First-principles data

We ran HSE06 on MgTaRh2 (space group I4/mmm) and found that its density of states within about 0.2 eV of the Fermi level is 0.264 states/eV per atom and its mean Fermi velocity is 7.150 10⁵ m/s.
When the neutral point defect V(Ga) (site 4 of 6) in Ga3NPAs (space group P3m1) (36-atom host supercell, chemical potentials taken from the elemental phases) is calculated with PET-OMat-S+D3(BJ) (machine-learned potential), the defect formation energy is 3.0 eV.
We ran SG4 on the (0001) surface of Ti4Al3 (space group P63/m) (9.0 Å film) and found that its calculated band gap is 0.0 eV.
When LaYCu4Si4 (space group Cmmm) is calculated with PBEsol, the bulk modulus is 124 GPa.
When BeHg3Te2S2 (space group Amm2) is calculated with LDA, the energy of formation is -0.2 eV/atom.
We ran HSE06 on MoOBr4 (space group I4) and found that its calculated widest gap near the Fermi level is 1.217 eV and its calculated gap between filled and empty levels is 1.217 eV.
When the neutral point defect Zn(Rh) (next to 4 Rh, 4 W and 4 Zn) in W2Rh3Zn (space group P4/mmm) (24-atom host supercell) is calculated with r2SCAN, the mean outward shift of the defect site's first shell of neighbours is 0.024 Å and the largest shift of a host atom is 0.038 Å.
When CuAgSnS2Se (space group P2_1) is calculated with PET-OMAD-S (machine-learned potential), the energy of formation is -0.3 eV/atom.
We ran HSE06 on Zr3NiCu2Al3 (space group P31m) and found that its density of states within about 0.4 eV of the Fermi level is 0.414 states/eV per atom.
When CeAgGe (space group P6_3mc) is calculated with mBEEF, the largest spin moment on one atom is 0.915 μB. In experiments on it, the ordered moment is 1.6 μB (for Ce, neutron powder diffraction).
When a (100) slab of ScCuOS (space group P4/nmm) (10.8 Å thin film) is calculated with LDA (remark: doubtful: the cells may differ in a second way, such as a distortion that only some of them made, so their differences needn't come from the stated change), the ionization energy is 4.5 eV.
When a (100) slab of NaCoF3 (space group Pnma) (8.4 Å thin film) is calculated with HSE06 (remark: not the ground state), the surface energy is 0.5 J/m2.
We ran PBEsol on a (110) slab of TiMo2Al (space group F-43m) (11.0 Å thin film) and found that its density of states within about 0.2 eV of the Fermi level is 0.737 states/eV per atom.
We ran r²SCAN+SOC on Nb3WMo4 (space group P4/mmm) and found that its density of states within about 0.4 eV of the Fermi level is 0.552 states/eV per atom.
We ran r²SCAN+SOC on a (001) slab of TaAlB (space group Cmcm) (4.6 Å thin film) (remark: doubtful: it includes the strain energy of another functional's geometry) and found that its surface energy is 2.6 J/m2.
We ran HSE06 on the neutral point defect V(Au) in Mg3Au2Zn2 (space group Cmmm) (28-atom host supercell) and found that its density of states within about 0.4 eV of the Fermi level is 0.248 states/eV per atom.